Calculations on FePt2 in I41/amd, No. 141 (spin-restricted) with HSE12s yield a mean atomic volume of 14.1 Å³ per atom. With MACE-MPA-0+D3(BJ) (machine-learned potential), we obtain for W3S2Se2Te2 in P3m1, No. 156 (biaxial ε_∥ = -3%, (0001) plane) a mean atomic volume of 20.4 Å³ per atom. With PET-OMat-S (machine-learned potential), we obtain for Pt3Co3Al2 in Pmmm, No. 47 a mean atomic volume of 13.4 Å³ per atom. With r2SCAN+rVV10, we obtain for GeO2 in C2/m, No. 12 a mean atomic volume of 21.1 Å³ per atom. As measured, GeO2 (P42/mnm) has a volume of 9.23 Å³/atom (diffraction). With r²SCAN, we obtain for Pd3In in Pm-3m, No. 221 (biaxial ε_∥ = +3.6%, (110) plane) a mean atomic volume of 16.7 Å³ per atom. With optPBE-vdW, we obtain for ZrCo2 in Fd-3m, No. 227 a mean atomic volume of 13.7 Å³ per atom. Measurements on it find a volume of 13.89 Å³/atom (diffraction). Calculations on BaSrCl4 in P4/mmm (+2.4% biaxial strain in the (110) plane) with PBEsol+D3 yield a mean atomic volume of 30.1 Å³ per atom. With PBEsol, we obtain for HfV in Pm-3m, No. 221 (parallel (FM) spin order) a mean atomic volume of 17.3 Å³ per atom. Calculations on CdHg3S4 in I-42m with PET-MAD-S 1.6+D3(BJ) (machine-learned potential) yield a mean atomic volume of 25.5 Å³ per atom. With PBEsol, we obtain for VZnCd2 in P4/mmm, No. 123 a mean atomic volume of 16.6 Å³ per atom. Calculations on ZrSnSSe3 in Cm, No. 8 with rVV10 yield a mean atomic volume of 26.1 Å³ per atom. Calculations on MnZn2WO6 in P1 (spins parallel) with BLYP yield a mean atomic volume of 11.8 Å³ per atom. Calculations on Mo5Ag2 in C2/m with r²SCAN yield a mean atomic volume of 16.1 Å³ per atom. Calculations on Au2Bi2ZrO4Se2 in I4/mmm, No. 139 with r2SCAN+D3(BJ) yield a mean atomic volume of 16.4 Å³ per atom. Calculations on Hf2Zr2Al3 in P6/mmm, No. 191 (biaxial ε_∥ = +1%, (0001) plane) with HSE06 yield a mean atomic volume of 19.6 Å³ per atom. With MACE-MPA-0+D3(BJ) (machine-learned potential), we obtain for YScH2ClI3 in P3m1 a mean atomic volume of 22.9 Å³ per atom. With LDA, we obtain for 1T-PtSe2 (biaxial ε_∥ = +0.75%, (0001) plane) (remark: doubtful: it relaxed to a cell whose proportions differ from the given one's by over 8%) a mean atomic volume of 19.3 Å³ per atom. In experiments on unstrained PtSe2 (P-3m1), the volume is 20.18 Å³/atom (diffraction). With PBEsol, we obtain for SbTe2 in C2/m, No. 12 a mean atomic volume of 30.6 Å³ per atom. With vdW-DF3-opt2, we obtain for Ca2HfO4 in I4/mmm, No. 139 a mean atomic volume of 14.1 Å³ per atom. With PBEsol, we obtain for RhCuO3 in C2/m a mean atomic volume of 10.8 Å³ per atom. Calculations on B2 MnPd in Pm-3m, No. 221 with MS1 (remark: not the ground state) yield a mean atomic volume of 14.8 Å³ per atom. Experiment gives it a volume of 15.63 Å³/atom (diffraction). Calculations on Ta7W in C2/m, No. 12 with EAM (force field) yield a mean atomic volume of 17.7 Å³ per atom. Calculations on ordered Ba0.25Sr0.75O2 in Fmmm, No. 69 (uniaxial [001] strain of -1%) with PET-OMAD-S (machine-learned potential) yield a mean atomic volume of 15.5 Å³ per atom. With SevenNet-0 (machine-learned potential), we obtain for USn3 in P4/mmm (+3% biaxial strain in the (110) plane) a mean atomic volume of 25.5 Å³ per atom. In experiments on unstrained USn3 (Pm-3m), the volume is 24.75 Å³/atom (diffraction).